Formula & Space group & System & Theory & Remark & Result & measured \\
\hline
monoclinic silver(I) carbonate & - & Te$_{\mathrm{Ag}}$ defect, 1 of 12 replaced & DFT (PBEsol) & doubtful & lattice constant a 3.225 Å; change in volume per atom 7.255 % & - \\
marcasite iron disulphide & Pnnm, No. 58 & - & r2SCAN meta-GGA & - & lattice constant a 4.428 Å; lattice constant b 5.401 Å; lattice constant c 3.380 Å; density 4.929 g/cm³; mean distance to the nearest neighbour 2.213 Å; shortest distance between two atoms 2.205 Å & a = 4.447, b = 5.429, c = 3.385 Å (marcasite, single crystal, 160 K, Pnnm setting, single-crystal X-ray diffraction, on the paper's own axes), density 4.887 g/cm³ (marcasite, specific gravity) \\
Bi$_2$Si$_3$O$_9$ & P6$_3$/m, No. 176 & Na$_{\mathrm{Bi}}$ defect, 1 of 4 replaced & r2SCAN meta-GGA & - & lattice constant a 6.701 Å; lattice constant c 9.860 Å; mean distance from the doped site to its 3 nearest neighbours 2.548 Å; change in volume per atom -0.593 % & - \\
Pt2SSe2Te & Pm & Sb substituting for Te (site 2 of 2), 1 in 4 & r²SCAN+D3(BJ) & - & lattice constant a 5.083 Å; lattice constant b 3.772 Å; lattice constant c 13.09 Å; mean distance from the doped site to its 3 nearest neighbours 2.646 Å; change in volume per atom -1.959 % & - \\
CaZn$_4$Ge$_3$ & P4/mmm, No. 123 & Al$_{\mathrm{Ge}}$ defect (5-fold site), 1 of 12 replaced & r2SCAN meta-GGA & - & lattice constant a 4.282 Å; lattice constant c 8.127 Å; mean distance from the doped site to its 5 nearest neighbours 2.491 Å; change in volume per atom 0.055 % & - \\
Na2AgTlCl6 & R3 & Pb substituting for Tl, 1 in 4 & r2SCAN meta-GGA & - & lattice constant a 6.898 Å; lattice constant c 18.54 Å; mean distance from the doped site to its 6 nearest neighbours 2.798 Å; change in volume per atom 1.141 % & - \\
CsOsNO$_3$ & Pnma, No. 62 & P$_{\mathrm{O}}$ defect (3-fold site), 1 of 12 replaced & r2SCAN meta-GGA & - & lattice constant a 8.654 Å; lattice constant b 7.131 Å; lattice constant c 8.395 Å; mean distance from the doped site to its nearest neighbour 2.183 Å; change in volume per atom 4.434 % & - \\
KAgZrF$_6$ & P312, No. 149 & Br$_{\mathrm{F}}$ defect, 5.56% Br doping & DFT (PBEsol) & - & lattice constant a 5.985 Å; lattice constant c 5.527 Å; mean distance from the doped site to its nearest neighbour 2.506 Å; change in volume per atom 3.885 % & - \\
CoPd$_2$ & I4/mmm, No. 139 & - & DFT (PBEsol) & - & lattice constant a 2.687 Å; lattice constant c 11.10 Å & - \\
HfZrO & P2/m, No. 10 & - & r2SCAN meta-GGA & - & lattice constant a 5.173 Å; lattice constant b 3.233 Å; lattice constant c 5.601 Å; density 10.13 g/cm³; mean distance to the nearest neighbour 2.308 Å; mean distance from Zr to its 3 nearest neighbours 2.316 Å & - \\
AlB2-type yttrium diboride & - & Lu$_{\mathrm{Y}}$ defect, 1 of 8 replaced & r2SCAN meta-GGA & - & lattice constant a 3.291 Å; lattice constant c 3.846 Å; mean distance from the doped site to its 12 nearest neighbours 2.684 Å; change in volume per atom -0.969 % & - \\
InGaP2 & P1 & - & r2SCAN meta-GGA & - & lattice constant a 4.002 Å; lattice constant b 6.939 Å; lattice constant c 6.979 Å & - \\